Simulation summary

SnGeSi (Cm, No. 8), +2.4% biaxial strain in the (100) plane by GFN1-xTB (tight binding) → mean atomic volume 26.2 A^3/atom
Al$_{4}$C$_{2}$Ge (R3m, No. 160) by PET-MAD-S 1.6 (machine-learned potential) → mean atomic volume 14.0 A^3/atom
AgIn2Sn2 (I4mm), -0.75% biaxial strain in the (001) plane by SevenNet-0 (machine-learned potential) → mean atomic volume 25.6 A^3/atom
MgAl$_{2}$S$_{2}$Se$_{2}$ (R-3m, No. 166) by PBE+D3(BJ) → mean atomic volume 22.1 A^3/atom
TiVO$_{4}$ (Pmc2$_{1}$, No. 26) by MACE-MPA-0 (machine-learned potential) → mean atomic volume 17.0 A^3/atom
LaMn$_{2}$Ge$_{2}$ (I4/mmm, No. 139), -4.5% biaxial strain in the (001) plane by DFT (PBE) → mean atomic volume 17.7 A^3/atom
Cu$_{2}$PN$_{2}$Br (P-6m2, No. 187) by SevenNet-l3i5 (machine-learned potential) (remark: doubtful: it relaxed to a cell whose proportions differ from the given one's by over 8%) → mean atomic volume 11.7 A^3/atom
alpha-tungstic oxide (P4/nmm, No. 129) by PET-OMat-S (machine-learned potential) (remark: doubtful) → mean atomic volume 14.3 A^3/atom; vs experimental value: volume = 13.83 Å³/atom (diffraction)